DFT results

* Cr₄MgS₈ (R3m): DFT-PBE lattice constant a 6.893 Å, lattice constant c 17.35 Å, density 3.410 g/cm³, mean distance to the nearest neighbour 2.385 Å
* Mo₃Ti₂HfN₆ (P3m1), +1.6% biaxial strain in the (0001) plane: MS2 calculated band gap 0.00 eV
* ReSeTe (P3̄m1): PBE+D3(BJ) (remark: without LO-TO splitting) highest zone-center phonon 244 cm⁻¹
* AlB3N4 (Imm2), at 1.5 GPa: GFN1-xTB (tight binding) electron effective mass 1.28 electron masses
* B1 HfN, at 5 GPa: MACE-MPA-0 (machine-learned potential) volume 11.5 Å³ per atom; vs expt.: HfN (Fm-3m) at ambient pressure: volume = 11.53 Å³/atom (diffraction)
* W3Ge2Si4 (Cm): DFT (LDA) formation energy -0.28 eV per atom
* YLaO₃ (P3̄m1): DFT-HSE06 calculated smallest direct gap 5.554 eV
* fluorite-type BaF₂, +1.6% uniaxial strain along [111]: rSCAN calculated smallest direct gap 7.297 eV; vs expt.: unstrained BaF2 (Fm-3m): smallest direct gap = 11.0 eV (far-UV reflectance)
* WNb₃O₈ (Cmmm), +1.5% biaxial strain in the (100) plane, other dimensions held: SCAN calculated band gap 0.00 eV
* Te (Pm3̄m): DFT-r2SCAN density of states within about 0.2 eV of the Fermi level 0.543 states/eV per atom, mean Fermi velocity 16.11 10⁵ m/s
* Ru₆NbTa (P4/mmm): PET-OMat-S (machine-learned potential) (remark: without LO-TO splitting) highest zone-center phonon 195 cm⁻¹
* GeZr₂TiO₈ (P4̄m2), on the lattice of HfZr2TiO8: DFT-r2SCAN hole mass (harmonic mean over directions) 1.858 m_e